Calculated properties

## LiRuBr6 in R-3
DFT-PBEsol results
remark: not the ground state; doubtful
elastic stiffness c44: 11.42 GPa
Poisson's ratio (Hill): 0.288
polycrystalline longitudinal elastic wave velocity vl: 2.885 km/s
aggregate shear-wave velocity VS: 1.575 km/s
θD from elastic constants: 181.5 K

## LiLaSTe in P3m1
DFT (r2SCAN) results
theoretical E_gap: 2.53 eV

## 2H-tantalum(IV) selenide in P63/mmc, #194
DFT (LDA) results
near-Fermi-level density of states (DOS, window half-width ≈ 0.2 eV): 0.839 states/eV per atom

## Heusler MnCo2Si in Fm-3m, #225
MACE-MPA-0 (machine-learned potential) results
volume per atom: 11.0 Å3/atom
measured: volume 11.09 Å³/atom (diffraction)